Simulation summary

| formula | symmetry | case | method | result | measured |
|---|---|---|---|---|---|
| K2GaInO4 | P2/m | - | HSE06 | unit-cell parameter a 5.505 Å; cell parameter along the b axis 3.190 Å; c-axis lattice parameter 6.330 Å; density 5.096 g/cm3; mean NN distance 2.229 Å; ∠(a, c) of the conventional cell 106.7 ° | - |
| YSc2InN | P4/mmm | - | r2SCAN | unit-cell parameter a 4.503 Å; c-axis lattice parameter 4.750 Å; density 5.305 g/cm3; mean NN distance 2.463 Å | - |
| SnSi2 | I41/amd | - | r2SCAN | unit-cell parameter a 4.100 Å; c-axis lattice parameter 17.55 Å; density 3.937 g/cm3; mean NN distance 2.466 Å; shortest Si–neighbor distance in the first coordination shell 2.410 Å; longest Si bond length in the first coordination shell 2.576 Å | - |
| beryllium oxide | I4/m | - | r2SCAN | unit-cell parameter a 6.786 Å; c-axis lattice parameter 2.763 Å; density 2.611 g/cm3; mean NN distance 1.582 Å | BeO (P63mc): density = 3000 kg/m³ (300 K) |
| InAsSSe3 | P1 | - | PBEsol | unit-cell parameter a 5.745 Å; cell parameter along the b axis 5.791 Å; c-axis lattice parameter 6.286 Å; density 4.683 g/cm3; mean NN distance 2.329 Å | - |
| Ni2Pt2Al | C2/m | - | PBEsol | unit-cell parameter a 8.124 Å; cell parameter along the b axis 3.774 Å; c-axis lattice parameter 5.726 Å; density 13.79 g/cm3; mean NN distance 2.539 Å; ∠(a, c) of the conventional cell 132.9 ° | - |
| SrPt4In | F-43m | - | r2SCAN | unit-cell parameter a 7.685 Å; density 14.38 g/cm3; mean NN distance 2.864 Å | - |
| Mg5S4Te | I-4m2 | +2% biaxial strain parallel to (001) | r2SCAN | unit-cell parameter a 4.223 Å; c-axis lattice parameter 27.80 Å; density 2.527 g/cm3; mean NN distance 2.506 Å; shortest S–neighbor distance in the first coordination shell 2.474 Å; longest S bond length in the first coordination shell 2.491 Å | - |
| 3R-gallium selenide | - | uniaxially strained by +2.4% along [1-100] | HSE06+D3 | unit-cell parameter a 3.822 Å; c-axis lattice parameter 24.34 Å; density 4.883 g/cm3; mean NN distance 2.456 Å; shortest Ga–neighbor distance in the first coordination shell 2.450 Å; longest Ga bond length in the first coordination shell 2.480 Å | unstrained GaSe (hexagonal, P63/mmc): density = 5.03 g/cm³; unstrained GaSe (rhombohedral, 12 atoms per hexagonal cell, R3m): a = 3.75, c = 23.91 Å (Se-rich, 52 to 53.5 at.% Se) |
| NiCu2In4 | R-3m | +3% biaxial strain parallel to (0001) | r2SCAN | unit-cell parameter a 4.352 Å; c-axis lattice parameter 25.30 Å; density 7.744 g/cm3; mean NN distance 2.562 Å; shortest Cu–neighbor distance in the first coordination shell 2.377 Å; longest Cu bond length in the first coordination shell 2.832 Å | - |
| YbNi4Cd | F-43m | -1% biaxial strain in the (111) plane | r2SCAN | unit-cell parameter a 6.901 Å; density 10.52 g/cm3; mean NN distance 2.562 Å; shortest Yb–neighbor distance in the first coordination shell 2.848 Å; longest Yb bond length in the first coordination shell 3.008 Å; strain along the (111) plane normal 0.752 % | unstrained YbNi4Cd (F-43m): a = 6.983 Å |
| InSn | P4/mmm | at 4 GPa | PBEsol | unit-cell parameter a 3.118 Å; c-axis lattice parameter 5.022 Å; density 7.944 g/cm3; mean NN distance 3.118 Å; shortest Sn–neighbor distance in the first coordination shell 3.118 Å; longest Sn bond length in the first coordination shell 3.341 Å | - |
| Mo2SSe2Te | R3m | +1.2% biaxial strain in the (0001) plane | r2SCAN+D3(BJ) | unit-cell parameter a 3.365 Å; c-axis lattice parameter 38.85 Å; density 6.664 g/cm3; mean NN distance 2.531 Å; shortest S–neighbor distance in the first coordination shell 2.441 Å; longest S bond length in the first coordination shell 2.441 Å | - |
| chalcopyrite zinc germanium arsenide | I-42d | - | r2SCAN | unit-cell parameter a 5.673 Å; c-axis lattice parameter 11.20 Å; density 5.304 g/cm3; mean NN distance 2.444 Å; shortest Ge–neighbor distance in the first coordination shell 2.443 Å; longest Ge bond length in the first coordination shell 2.443 Å | a = 5.672, c = 11.153 Å (chalcopyrite, 298 K), density = 5.327 g/cm³ (chalcopyrite, X-ray) |
| La4Ga2Si3Ge3 | C2 | - | r2SCAN | unit-cell parameter a 6.247 Å; cell parameter along the b axis 14.13 Å; c-axis lattice parameter 6.245 Å; density 6.011 g/cm3; mean NN distance 2.647 Å; ∠(a, c) of the conventional cell 91.31 ° | - |
| MgHg2Te3 | Cm | - | HSE06 | unit-cell parameter a 7.993 Å; cell parameter along the b axis 13.84 Å; c-axis lattice parameter 4.630 Å; density 6.430 g/cm3; mean NN distance 2.812 Å; average nearest-neighbor distance around Te (CN = 4) 2.827 Å | - |
| YHOSe | P21/m | - | r2SCAN | unit-cell parameter a 5.706 Å; cell parameter along the b axis 4.007 Å; c-axis lattice parameter 6.441 Å; density 4.575 g/cm3; mean NN distance 1.771 Å; ∠(a, c) of the conventional cell 114.3 ° | - |
| Ga3NP2 | Imm2 | - | PBEsol | unit-cell parameter a 3.625 Å; cell parameter along the b axis 10.93 Å; c-axis lattice parameter 5.084 Å; density 4.700 g/cm3; mean NN distance 2.097 Å; shortest Ga–neighbor distance in the first coordination shell 1.959 Å | - |
| Ga4B2As3Sb3 | P3m1 | - | r2SCAN | unit-cell parameter a 3.995 Å; c-axis lattice parameter 19.70 Å; density 5.431 g/cm3; mean NN distance 2.365 Å; shortest As–neighbor distance in the first coordination shell 2.065 Å; longest As bond length in the first coordination shell 2.433 Å | - |
| NaLiO2 | P-6m2 | - | r2SCAN | unit-cell parameter a 3.527 Å; c-axis lattice parameter 4.049 Å; density 2.358 g/cm3; mean NN distance 1.923 Å; average nearest-neighbor distance around Li (CN = 6) 2.386 Å; average nearest-neighbor distance around Na (CN = 6) 2.181 Å | - |
| SiP | R3m | at 4 GPa | r2SCAN+D3(BJ) | unit-cell parameter a 3.465 Å; c-axis lattice parameter 21.41 Å; density 2.644 g/cm3; mean NN distance 2.233 Å; shortest P–neighbor distance in the first coordination shell 2.232 Å; longest P bond length in the first coordination shell 2.234 Å | SiP (Cmc21) at ambient pressure: density = 2.4 g/cm³ (powder) |
| magnesium selenate | I-4 | - | HSE06 | unit-cell parameter a 5.427 Å; c-axis lattice parameter 7.832 Å; density 2.408 g/cm3; mean NN distance 1.682 Å | - |
| TiRhCuSn | F-43m | - | r2SCAN | unit-cell parameter a 6.261 Å; density 9.013 g/cm3; mean NN distance 2.711 Å | - |
| Al4PAs3 | Pmm2 | uniaxially strained by -3% along [001] | r2SCAN | unit-cell parameter a 4.019 Å; cell parameter along the b axis 8.040 Å; c-axis lattice parameter 5.450 Å; density 3.430 g/cm3; mean NN distance 2.409 Å; shortest As–neighbor distance in the first coordination shell 2.441 Å | - |